When HfRuSc (Pmma) (superlattice with 2/2 periodicity) is calculated with PBEsol, the volume is 18.3 Å³ per atom.
We ran r²SCAN on C₃MgZn (P2/m) (superlattice with 1/1 periodicity) and found that its volume is 12.2 Å³ per atom.
We ran PBEsol on Ag₂CdGaInZn (Pm) (superlattice with 1/1 periodicity) and found that its volume is 18.3 Å³ per atom.
In experiments on RuO2 (P42/mnm), the volume is 10.45 Å³/atom (diffraction). When RuO2 (Pa-3) is calculated with r²SCAN, the volume is 9.5 Å³ per atom.
We ran r²SCAN on Ni5CuIn2 (R-3m) and found that its volume is 12.8 Å³ per atom.
We ran SevenNet-l3i5 (machine-learned potential) on NbCu2 (Fd-3m) and found that its volume is 13.8 Å³ per atom.
When CdSiSr₂ (Amm2) is calculated with PET-OMAD-S (machine-learned potential), the volume is 30.4 Å³ per atom.
When AsPTe₄Y₆ (P2/m) (superlattice with 1/1 periodicity) is calculated with PBEsol, the volume is 26.3 Å³ per atom.
When ordered Hf₀.₅Ti₀.₅S₂ (P3̄m1) (superlattice with 1/1 periodicity) is calculated with PET-MAD-S 1.6+D3(BJ) (machine-learned potential), the volume is 20.7 Å³ per atom.
When Sr2AgMg (P21/m) is calculated with PET-MAD-S 1.6 (machine-learned potential), the volume is 35.2 Å³ per atom.
When AgSbTe (Pnma) is calculated with PET-OMat-S (machine-learned potential), the volume is 34.0 Å³ per atom.
We ran PET-OMat-S (machine-learned potential) on CrNV (P31m) (superlattice with 1/1 periodicity) and found that its volume is 10.0 Å³ per atom.
We ran HSE06 on Ga2Te3 (I41md) and found that its volume is 36.3 Å³ per atom.
When BaAu2AlGa (Pmm2) (1 + 1 superlattice) is calculated with r²SCAN, the volume is 22.8 Å³ per atom.
When AgIn₂Ni (P6̄m2) is calculated with r²SCAN, the volume is 18.3 Å³ per atom.
We ran PET-OMAD-S (machine-learned potential) on Ag₂AsS₂Se₂Sn (P1) (superlattice with 2/2 periodicity) and found that its volume is 20.6 Å³ per atom.
We ran PET-OMAD-S (machine-learned potential) on HfN₂Sc (P4/mmm) and found that its volume is 11.2 Å³ per atom.
When As₄CrMo (P6̄m2) (superlattice with 1/1 periodicity) is calculated with MACE-MPA-0 (machine-learned potential) (remark: doubtful: it relaxed to a cell whose proportions differ from the given one's by over 8%), the volume is 17.6 Å³ per atom.
When HfZrGe2 (Pmc21) (2 + 2 superlattice) is calculated with SevenNet-l3i5 (machine-learned potential), the volume is 18.8 Å³ per atom.
We ran r²SCAN on CoFeGaMn (Pmm2) (superlattice with 2/2 periodicity) (remark: doubtful: the cell may not be fully relaxed) and found that its volume is 12.3 Å³ per atom.
We ran PBEsol on Ba2Ag2BiSb (P-6m2) (1 + 1 superlattice) and found that its volume is 31.1 Å³ per atom.
Measurements on SZn (8-layer polytype, P63mc) find a volume of 19.71 Å³/atom (diffraction). When NaCl-type SZn is calculated with r²SCAN, the volume is 16.2 Å³ per atom.
We ran PBEsol on FePtRu (I4mm) (remark: not the ground state) and found that its volume is 13.0 Å³ per atom.
We ran PBEsol on CCd₂SiTi₄ (P2/m) (superlattice with 1/1 periodicity) and found that its volume is 16.5 Å³ per atom.